Q: What does PBE give for kamiokite (Fe<sub>2</sub>Mo<sub>3</sub>O<sub>8</sub>)?
A: The lattice parameter a is 5.813 Å and the c-axis lattice parameter is 9.958 Å.
In the lab, Fe2Mo3O8 (P63mc) shows a = 5.782, c = 10.053 Å (kamiokite).

Q: What does r2SCAN+rVV10 give for LaVI<sub>5</sub>O<sub>16</sub> (space group P2<sub>1</sub>/c, monoclinic)?
A: The lattice parameter a is 7.422 Å, the unit-cell parameter b is 17.956 Å, the c-axis lattice parameter is 12.550 Å and the angle between the a and c axes is 124.21 degrees.

Task: estimate the HSE06+D3 result for NdFeO3 (space group Pnma).
Answer: lattice parameter a 5.569 Å, unit-cell parameter b 7.706 Å and c-axis lattice parameter 5.407 Å
Experiment gives it a = 5.578, b = 7.764, c = 5.455 Å (295 K, powder XRD, on the paper's own axes).

Q: What does PBE give for hcp Tb (space group P6<sub>3</sub>/mmc, hexagonal)?
A: The lattice parameter a is 3.633 Å and the c-axis lattice parameter is 5.677 Å.
Experiment gives Tb (P63/mmc) a = 3.599, c = 5.696 Å.

Q: What does PBE+U give for skutterudite CeFe4P12?
A: The lattice parameter a is 7.793 Å.
Experimentally, it has a = 7.792 Å (filled skutterudite, cubic, single crystal, 297 K, X-ray azimuthal scan of 002 reflection).

Task: estimate the optB86b-vdW result for 1T-VSe<sub>2</sub> (space group P-3m1, trigonal).
Answer: lattice parameter a 3.332 Å and c-axis lattice parameter 6.160 Å
As measured, it has a = 3.352, c = 6.104 Å (octahedral, metal-rich sample).

Task: estimate the RPBE result for CeB<sub>4</sub> (space group P4/mbm, tetragonal).
Answer: lattice parameter a 7.217 Å and c-axis lattice parameter 4.100 Å
In the lab, it shows a = 7.205, c = 4.09 Å (UB4 type, X-ray diffraction).

Task: estimate the PBEsol result for vacancy-ordered double perovskite Cs<sub>2</sub>TeBr<sub>6</sub>.
Answer: lattice parameter a 10.882 Å
Experimentally, it has a = 10.888 Å.

Task: estimate the PBE result for MgCr2O4 (space group Cmcm).
Answer: lattice parameter a 2.832 Å, unit-cell parameter b 9.605 Å and c-axis lattice parameter 9.771 Å
When it is measured, a = 2.851, b = 9.489, c = 9.679 Å (powder, X-ray diffraction, on the paper's own axes).

Q: What does r²SCAN give for C15 LuFe<sub>2</sub>?
A: The lattice parameter a is 7.223 Å.
In experiments on LuFe2 (Fd-3m), a = 7.217 Å (MgCu2 type).

Task: estimate the revTPSS result for cementite (Fe<sub>3</sub>C).
Answer: lattice parameter a 5.016 Å, unit-cell parameter b 6.600 Å and c-axis lattice parameter 4.421 Å
Measurements on it find a = 5.084, b = 6.738, c = 4.514 Å (60 K, diffraction, on the paper's own axes).

Task: estimate the rVV10 result for C15 ZrCr2 (space group Fd-3m).
Answer: lattice parameter a 7.169 Å
As measured, ZrCr2 (Fd-3m) has a = 7.198 Å (C15, baked, X-ray diffraction).